Simulation summary

Task: estimate the r2SCAN+rVV10 result for trigonal plutonium disulfide (PuS$_{2}$) in P$\bar{3}$m1.
Answer: highest magnetic moment on any atom 4.11 μB, magnetisation μ$_{0M}$ 0.00 T and E(lowest non-FM order) − E(FM) -3 meV per magnetic atom

Q: What does r2SCAN give for orthorhombic Al2 In1 Sb3 in Cmc2$_{1}$?
A: The shear modulus G is 28 GPa and the Young modulus is 72 GPa.

Task: estimate the r2SCAN result for Ti4V2NiPd in Pmmm.
Answer: highest magnetic moment on any atom 1.08 μB, magnetisation μ$_{0M}$ 0.00 T, abs(P(E$_{F}$)) 0.00 % and E(lowest non-FM order) − E(FM) -27 meV per magnetic atom

Q: What does r2SCAN give for cubic Gd2 Mo2 O7 in Fd$\bar{3}$m (remark: the magnetic order is undecided)?
A: The highest magnetic moment on any atom is 6.85 μB, the magnetisation μ$_{0M}$ is 1.51 T and the E(lowest non-FM order) − E(FM) is 0.0 meV per magnetic atom.
As measured, it has an ordered moment of 5.7 μB (pyrochlore, for Gd, saturation value, neutron diffraction) and a saturation moment per atom of 1.436 μB (cubic pyrochlore, powder, 2.5 K, magnetisation).